DFT results

Hf$_3$Zr$_2$SSe$_9$ (space group No. 156), neutral Hf-on-Zr antisite defect (site 2 of 2), 45-atom cell, from the pure elements | MACE-MPA-0+D3(BJ) (machine-learned potential) | formation energy: -0.09 eV
RaO, (11-20) film, about 12 Å thick, with Ba for the outermost Ra | PBEsol | electron affinity: 0.79 eV
Ru$_2$RhCo$_3$ (space group No. 156) | PBEsol | density of states within about 0.2 eV of the Fermi level: 0.975 states/eV per atom | spin polarisation near the Fermi level: -14.39 % | shear modulus (Hill average): 141.4 GPa | Young's modulus (Hill average): 361.5 GPa | elastic constant C11: 491.1 GPa | elastic constant C12: 180.4 GPa
SbNbSe4 (space group C2/m), sheet, 1 layer | r2SCAN+D3(BJ) | mean distance to the nearest neighbour: 2.604 Å | height between the outermost atoms: 3.136 Å | lattice constant a: 7.431 Å | lattice constant b: 13.54 Å
Ti$_2$VC$_3$ (space group No. 139) | PBEsol+DMFT | largest lasting moment of a d shell in the paramagnet: 0.131 μB | largest instantaneous moment of a d shell: 1.715 μB | mass enhancement of the quasiparticles: 1.117
Co$_4$PtNi$_3$ (space group No. 160), Mn substitutional on Co (site 2 of 4), 6.25% Mn | r2SCAN | lattice constant a: 2.552 Å | lattice constant c: 49.16 Å | mean distance from the doped site to its 12 nearest neighbours: 2.546 Å | change in volume per atom: 0.787 %
PtNiAl3 (space group P3m1), (11-20) surface, 8.2 Å film | r2SCAN | surface energy: 1.70 J/m2
NaLiZnSe₂(1 1 0) surface (space group C2/m, no. 12), t_film = 11.4 Å | HISS | electron affinity: 2.80 eV
Na$_8$SbSe$_7$ (space group No. 187), close pair | HSE06 (remark: doubtful) | calculated widest gap near the Fermi level: 0.489 eV
silver selenide (space group No. 62), (001) face, 13.8 Å film | HSE06 | calculated smallest direct gap: 0.368 eV; vs measured: bulk Ag2Se (P212121): band gap = 0.15 eV
Hf$_2$Pt$_2$AlSb (space group No. 122) | PBEsol | mean electron effective mass: 0.73 m_e
SrMgAuAg (space group No. 160), (11$\bar{2}$0) face, 11.7 Å film | r2SCAN+SOC (remark: doubtful: it includes the strain energy of another functional's geometry) | surface energy: 0.78 J/m2
M'-type yttrium tantalate, Au substitutional on Ta, 1 in 4 | MS0 | calculated widest gap near the Fermi level: 2.383 eV | calculated gap between filled and empty levels: 2.383 eV; vs measured: YTaO4 (P2/c): optical gap = 5.1 eV (at an unstated temperature, from absorption and luminescence, on a powder)
Ni3Te2Se4 (space group C2/m), (110) surface, 10.8 Å film | r2SCAN | surface energy: 0.74 J/m2
Fe$_2$Ru$_4$InGa (space group No. 123) | r2SCAN | density of states within about 0.4 eV of the Fermi level: 0.793 states/eV per atom | spin polarisation near the Fermi level: 48.50 % | largest spin moment on one atom: 3.191 μB
In4SnTe5 (space group I4/mmm), (110) surface, 12.4 Å film | r2SCAN | surface energy: 0.19 J/m2
Ba$_2$NiB$_2$O$_6$ (space group No. 12), (100) face, 12.3 Å film | rMS-RPBEl | largest spin moment on one atom: 1.713 μB
Na$_2$SrO$_2$ (space group No. 164), neutral Na-site vacancy, 45-atom cell, from the pure elements | r2SCAN | formation energy: 2.75 eV
Na$_3$GaH$_6$ (space group No. 225) | PBEsol | volume: 11.6 Å³/atom
IrB$_3$ (space group No. 187), (11$\bar{2}$0) face, 7.3 Å film | r2SCAN+D3(BJ)+SOC | surface energy: 2.42 J/m2
BaIn$_2$O$_4$ (space group No. 166) | r2SCAN | volume: 17.3 Å³/atom; vs measured: BaIn2O4 (P21/c): volume = 14.68 Å³/atom (diffraction)
NiAs-type SnCu (space group P63/mmc), As substituting for Cu, 25% As | r2SCAN+D3(BJ) | density of states within about 0.4 eV of the Fermi level: 0.382 states/eV per atom
magnesium sulfate (space group No. 141), (110) face, 4.7 Å film | HSE06 | calculated smallest direct gap: 6.863 eV
LaNiCu$_2$ (space group No. 2), (001) face, 6.0 Å film | HSE12s (remark: doubtful: it includes the strain energy of another functional's geometry) | surface energy: 1.14 J/m2
RuPdP (space group No. 216), (110) face, 3.9 Å film | HSE06 (remark: doubtful: it includes the strain energy of another functional's geometry) | surface energy: 1.67 J/m2
HgO (space group P3221), Tl substituting for Hg, 1 in 12 | rVV10 | calculated widest gap near the Fermi level: 0.519 eV | calculated gap between filled and empty levels: 0.000 eV; vs measured: undoped HgO (Pnma): band gap = 2.19 eV (photoconductivity)
Zr$_3$Pd$_4$Sb$_4$ (space group No. 121), neutral Sb-site vacancy (site 1 of 2), 33-atom cell | r2SCAN+D3(BJ) (remark: doubtful: the moment doesn't fit the electron count, so bands are partly filled on this k-mesh) | net spin moment of the cell: 0.780 μB | largest spin moment on one atom: 0.147 μB
Ba$_2$TlNbO$_6$ (space group No. 87), Mg substitutional on Tl, 1 in 4 | r2SCAN | lattice constant a: 5.918 Å | lattice constant c: 8.396 Å | mean distance from the doped site to its 6 nearest neighbours: 2.166 Å | change in volume per atom: -1.684 %
Sc2Sb2S3Se3 (space group R3m), Cl substituting for S (site 1 of 3), 1 in 12 | r2SCAN+rVV10 | substitution energy: 0.03 eV
Fe$_3$Al$_2$B$_2$ (space group No. 65), (110) face, 5.7 Å film | HSE06 (remark: doubtful) | work function: 4.55 eV
BaPd$_2$InAl (space group No. 129), (100) face, 9.1 Å film | WC | work function: 2.97 eV
Sc$_3$Pd$_2$PtSn$_3$ (space group No. 174) | TM | reflectance at 589 nm: 53.84 % | refractive index at 589 nm: 3.676 | extinction coefficient at 589 nm: 3.161 | refractive index at 193 nm: 1.303 | extinction coefficient at 193 nm: 2.249